{"compound": "Mg4Zn3O7", "space_group": "R-3m", "system": "+2.25% uniaxial strain along [0001]", "method": "DFT (PBEsol)", "calculated band gap [eV]": 2.6}
{"compound": "CdAs₂O₆", "space_group": "P-31m, no. 162", "system": "+2% isotropic strain within the (0001) plane", "method": "PW91", "calculated band gap [eV]": 1.8}
{"compound": "NbSnS4", "system": "sheet, +0.75% uniaxial strain in its plane, at right angles to a shortest lattice vector", "method": "RPBE", "calculated band gap [eV]": 0.0}
{"compound": "ordered Ge₀.₅Si₀.₅O₂", "space_group": "Fmmm, no. 69", "system": "under an applied pressure of 4 GPa", "method": "DFT (LDA)", "calculated band gap [eV]": 4.3}
{"compound": "BaLa₂HfO₆", "space_group": "R32, no. 155", "method": "DFT (PBEsol)", "calculated band gap [eV]": 2.3}
{"compound": "ZnAl₂O₄", "space_group": "Fd-3m, no. 227", "system": "cell parameters taken from ZnGa₂O₄", "method": "HSE03", "calculated band gap [eV]": 4.9}
{"compound": "AlB₄N₃As₂", "space_group": "Cm, no. 8", "system": "cell parameters taken from AlB₄N₃P₂", "method": "DFT (r2SCAN)", "calculated band gap [eV]": 0.8}
{"compound": "MoSSe", "space_group": "P-6m2, no. 187", "system": "-0.5% uniaxial strain parallel to [11-20]", "method": "GFN1-xTB (tight binding)", "calculated band gap [eV]": 0.5, "expt.": "MoSSe (Janus 1H monolayer, P3m1): optical gap = 1.75 eV (monolayer, 77 K, photoluminescence)"}